First-principles data

Q: What does PBE0 give for orthorhombic CoP?
A: The net spin moment is 0.2 μB/atom.

Task: estimate the rev-vdW-DF2 result for half-Heusler HfNiSn (F-43m).
Answer: average volume per atom 19 Å³/atom
As measured, it has a volume of 18.77 Å³/atom (diffraction).

Q: What does HSE06+D3 give for rutile MnF2 (P42/mnm) (remark: D3 may have made this false)?
A: The average volume per atom is 13 Å³/atom.
In experiments on MnF2 (P42/mnm), the volume is 13.10 Å³/atom (diffraction).

Task: estimate the BLYP result for diamond cubic Sn.
Answer: computed E$_{gap}$ 0.0 eV
As measured, it has a band gap of 0.0 eV (α (gray tin), zero-gap).